Calculated properties

[r2SCANh] diopside (CaMgSi₂O₆): cell length a = 9.739 Å, length of lattice vector b = 8.887 Å, cell length c = 5.247 Å, β angle = 105.95 deg; vs experiment: a = 9.747, b = 8.932, c = 5.249 Å (powder XRD, on the paper's own axes)
[r2SCAN with independent particles and r2SCAN's gap] T′-Nd₂CuO₄ in I4/mmm, tetragonal, on the r2SCAN structure: high-frequency relative permittivity = 7.30
[rVV10] B2 CoAl in Pm3̄m, cubic: magnetic moment per atom = 0.00 μ_B/atom
[vdW-DF-cx] Yb2CdS4 in Fd-3m: ΔHf = -1.42 eV/atom
[DFT (PBE)] Bi₂MoO₆ in P2₁/c, monoclinic: V/N = 15.8 Å³/atom; vs experiment: Bi2MoO6 (Pca21): volume 13.62 Å³/atom (diffraction)
[PBE0] RbTbSe₂ in R3̄m, rhombohedral: cell length a = 4.234 Å, cell length c = 23.852 Å; vs experiment: a = 4.22, c = 23.631 Å (153 K, diffraction)
[r2SCAN meta-GGA] Na₂Te in Fm3̄m, cubic: V/N = 32.3 Å³/atom; vs experiment: volume 32.42 Å³/atom (diffraction)
[rev-vdW-DF2] rock-salt NdN: ΔHf = -1.53 eV/atom; vs experiment: formation enthalpy -1.58 eV/atom (NaCl type)
[HSEsol] SrSeO4 in P21/c: V/N = 14.2 Å³/atom; vs experiment: volume 14.52 Å³/atom (diffraction)
[HSE06+D3] Li₃Al₂ in R3̄m, rhombohedral: cell length a = 4.325 Å, cell length c = 13.669 Å; vs experiment: a = 4.482, c = 14.18 Å (powder X-ray diffraction)
[revPBE] rock-salt EuTe: cell length a = 6.625 Å; vs experiment: a = 6.598 Å
[r2SCAN+rVV10] permingeatite (Cu₃SbSe₄): calculated electronic band gap = 0.00 eV; vs experiment: band gap 0.31 eV
[r2SCAN+D3] KSb in P2₁/c, monoclinic: V/N = 37.3 Å³/atom; vs experiment: volume 37.95 Å³/atom (diffraction)
[MS2] hexagonal Mn₅Si₃: ΔHf = -0.33 eV/atom; vs experiment: formation enthalpy -230.1 kJ/mol
[optB88-vdW] spinel CdCr₂O₄ in Fd3̄m, cubic: ΔHf = -1.97 eV/atom
[PBE0] chalcopyrite ZnSiP2 in I-42d: elastic constant C33 = 146 GPa, elastic constant C44 = 75.5 GPa, elastic constant C66 = 72.7 GPa